Calculated properties

formula	symmetry	system	theory	remark	result	experiment
In5Al2GaTe8	C2	-	r²SCAN	-	unit-cell edge length a 12.09 angstrom; unit-cell parameter b 7.033 angstrom; cell parameter along the c axis 12.12 angstrom; ρ$_{calc}$ 5.538 g/cc; average distance from each atom to its closest neighbor 2.773 angstrom; lattice angle β of the conventional cell 90.02 degrees	-
LaFeGe$_{3}$	No. 107	-	PBEsol	-	unit-cell edge length a 4.303 angstrom; cell parameter along the c axis 9.876 angstrom; ρ$_{calc}$ 7.496 g/cc; average distance from each atom to its closest neighbor 2.453 angstrom	a = 4.368, c = 9.985 Å (powder X-ray diffraction)
CdZn$_{2}$S$_{3}$	No. 146	ε$_{biax}$ = -2% in the (0001) plane	PBE	-	unit-cell edge length a 6.720 angstrom; cell parameter along the c axis 19.76 angstrom; ρ$_{calc}$ 4.374 g/cc; average distance from each atom to its closest neighbor 2.373 angstrom; shortest Zn–X distance (X in the first shell) 2.319 angstrom; longest center-to-vertex distance in the Zn coordination polyhedron 2.403 angstrom	-
Cs2AgTaS4	Fddd	-	PBEsol	-	unit-cell edge length a 5.877 angstrom; unit-cell parameter b 14.07 angstrom; cell parameter along the c axis 24.41 angstrom; ρ$_{calc}$ 4.494 g/cc; average distance from each atom to its closest neighbor 2.626 angstrom; shortest S–X distance (X in the first shell) 2.288 angstrom	a = 5.976, b = 14.098, c = 24.61 Å (diffraction, on the paper's own axes)
CuCr2O4	Fd-3m	-	PBEsol	-	unit-cell edge length a 8.250 angstrom; ρ$_{calc}$ 5.477 g/cc; average distance from each atom to its closest neighbor 1.961 angstrom	a = 8.35 Å (spinel); CuCr2O4 (tetragonal, I41/amd): density = 5.4 g/cm³ (298 K)
WMo$_{2}$CrN$_{4}$	No. 156	-	PBEsol	-	unit-cell edge length a 2.793 angstrom; cell parameter along the c axis 11.13 angstrom; ρ$_{calc}$ 10.68 g/cc; average distance from each atom to its closest neighbor 2.101 angstrom; shortest Cr–X distance (X in the first shell) 2.034 angstrom; longest center-to-vertex distance in the Cr coordination polyhedron 2.052 angstrom	-
CuCoCrO$_{4}$	No. 63	-	PBE+U	-	unit-cell edge length a 5.702 angstrom; unit-cell parameter b 8.584 angstrom; cell parameter along the c axis 6.414 angstrom	-
GdFe$_{2}$Ge$_{2}$	No. 139	-	PBEsol	-	unit-cell edge length a 3.985 angstrom; cell parameter along the c axis 9.860 angstrom; ρ$_{calc}$ 8.787 g/cc; average distance from each atom to its closest neighbor 2.466 angstrom	a = 3.989 Å (ThCr2Si2 type, powder, X-ray diffraction)
WTiO$_{4}$	No. 65	ε$_{biax}$ = -4.5% in the (100) plane	PBE	-	unit-cell edge length a 6.805 angstrom; unit-cell parameter b 6.614 angstrom; cell parameter along the c axis 2.746 angstrom; ρ$_{calc}$ 7.947 g/cc; average distance from each atom to its closest neighbor 1.927 angstrom; shortest O–X distance (X in the first shell) 1.888 angstrom	-
In$_{2}$SeS	No. 11	-	PBE+D3(BJ)	-	unit-cell edge length a 4.410 angstrom; unit-cell parameter b 4.056 angstrom; cell parameter along the c axis 11.00 angstrom; ρ$_{calc}$ 5.751 g/cc; average distance from each atom to its closest neighbor 2.621 angstrom; lattice angle β of the conventional cell 91.07 degrees	-
HfWTi2O8	Cm	+1.5% uniaxial strain along [010]	r²SCAN	-	unit-cell edge length a 12.16 angstrom; unit-cell parameter b 3.992 angstrom; cell parameter along the c axis 6.627 angstrom; ρ$_{calc}$ 6.297 g/cc; average distance from each atom to its closest neighbor 1.906 angstrom; shortest O–X distance (X in the first shell) 1.754 angstrom	-
TaMo2CrN4	P3m1	at 3 GPa	PBEsol	doubtful	unit-cell edge length a 2.831 angstrom; cell parameter along the c axis 10.99 angstrom; ρ$_{calc}$ 10.47 g/cc; average distance from each atom to its closest neighbor 2.117 angstrom; shortest Mo–X distance (X in the first shell) 2.125 angstrom; longest center-to-vertex distance in the Mo coordination polyhedron 2.199 angstrom	-
NaNbF$_{3}$	No. 221	under 12 GPa	PBE	-	unit-cell edge length a 4.103 angstrom; ρ$_{calc}$ 4.157 g/cc; average distance from each atom to its closest neighbor 2.221 angstrom; mean distance d$_{avg}$ of the 12 nearest atoms from the Na site 2.901 angstrom	-
K$_{2}$OsCl$_{5}$Br	No. 107	ε$_{biax}$ = +1.5% in the (001) plane	PBE	-	unit-cell edge length a 7.209 angstrom; cell parameter along the c axis 9.993 angstrom; ρ$_{calc}$ 3.361 g/cc; average distance from each atom to its closest neighbor 2.640 angstrom; shortest Cl–X distance (X in the first shell) 2.352 angstrom; longest center-to-vertex distance in the Cl coordination polyhedron 2.357 angstrom	-
Y$_{6}$ScInN$_{8}$	No. 166	ε$_{biax}$ = -1% in the (10$\bar{1}$0) plane	PBEsol	-	unit-cell edge length a 3.401 angstrom; cell parameter along the c axis 65.08 angstrom; ρ$_{calc}$ 6.202 g/cc; average distance from each atom to its closest neighbor 2.363 angstrom; shortest Y–X distance (X in the first shell) 2.356 angstrom; longest center-to-vertex distance in the Y coordination polyhedron 2.423 angstrom	-
TbCoGa$_{2}$Al$_{2}$	No. 63	-	PBE	-	unit-cell edge length a 4.115 angstrom; unit-cell parameter b 15.55 angstrom; cell parameter along the c axis 6.438 angstrom	-
Ta$_{4}$AlC$_{3}$ MAX phase	-	ε$_{biax}$ = +1.2% in the (0001) plane	r²SCAN	-	unit-cell edge length a 3.162 angstrom; cell parameter along the c axis 23.95 angstrom; ρ$_{calc}$ 12.60 g/cc; average distance from each atom to its closest neighbor 2.284 angstrom; shortest Ta–X distance (X in the first shell) 2.178 angstrom; longest center-to-vertex distance in the Ta coordination polyhedron 2.257 angstrom	unstrained Ta4AlC3 (α, P63/mmc): density = 12.92 g/cm³ (theoretical density from lattice parameters); unstrained Ta4AlC3 (β, P63/mmc): a = 3.09, c = 23.7 Å
Pt$_{3}$PdGe$_{2}$Si$_{2}$	No. 6	-0.8% strain applied along the [100] axis	r²SCAN	-	unit-cell edge length a 5.650 angstrom; unit-cell parameter b 3.642 angstrom; cell parameter along the c axis 6.100 angstrom; ρ$_{calc}$ 11.82 g/cc; average distance from each atom to its closest neighbor 2.433 angstrom; shortest Pd–X distance (X in the first shell) 2.479 angstrom	-
TaNbAl6	C2/m	-	r²SCAN	-	unit-cell edge length a 14.32 angstrom; unit-cell parameter b 3.833 angstrom; cell parameter along the c axis 9.355 angstrom; ρ$_{calc}$ 5.774 g/cc; average distance from each atom to its closest neighbor 2.708 angstrom; lattice angle β of the conventional cell 102.4 degrees	-
ReTaAs$_{3}$	No. 8	-	PBEsol	-	unit-cell edge length a 13.34 angstrom; unit-cell parameter b 3.279 angstrom; cell parameter along the c axis 9.598 angstrom; ρ$_{calc}$ 11.36 g/cc; average distance from each atom to its closest neighbor 2.526 angstrom; lattice angle β of the conventional cell 124.5 degrees	-
TiNbSi4	F222	+1.6% uniaxial strain along [100]	PBEsol	-	unit-cell edge length a 4.853 angstrom; unit-cell parameter b 8.236 angstrom; cell parameter along the c axis 8.555 angstrom; ρ$_{calc}$ 4.917 g/cc; average distance from each atom to its closest neighbor 2.538 angstrom; shortest Si–X distance (X in the first shell) 2.522 angstrom	-
TiSnS$_{3}$Se	No. 156	-	PBE+D3(BJ)	-	unit-cell edge length a 3.570 angstrom; cell parameter along the c axis 11.47 angstrom; ρ$_{calc}$ 4.482 g/cc; average distance from each atom to its closest neighbor 2.525 angstrom	-
WMo$_{3}$N$_{4}$	No. 186	-	r²SCAN	-	unit-cell edge length a 5.727 angstrom; cell parameter along the c axis 5.666 angstrom; ρ$_{calc}$ 10.89 g/cc; average distance from each atom to its closest neighbor 2.141 angstrom; shortest Mo–X distance (X in the first shell) 2.168 angstrom; longest center-to-vertex distance in the Mo coordination polyhedron 2.216 angstrom	-
MgZn3O4	Amm2	-1.6% uniaxial strain along [010]	r²SCAN	-	unit-cell edge length a 3.222 angstrom; unit-cell parameter b 6.350 angstrom; cell parameter along the c axis 9.218 angstrom; ρ$_{calc}$ 5.009 g/cc; average distance from each atom to its closest neighbor 1.965 angstrom; shortest O–X distance (X in the first shell) 1.956 angstrom	-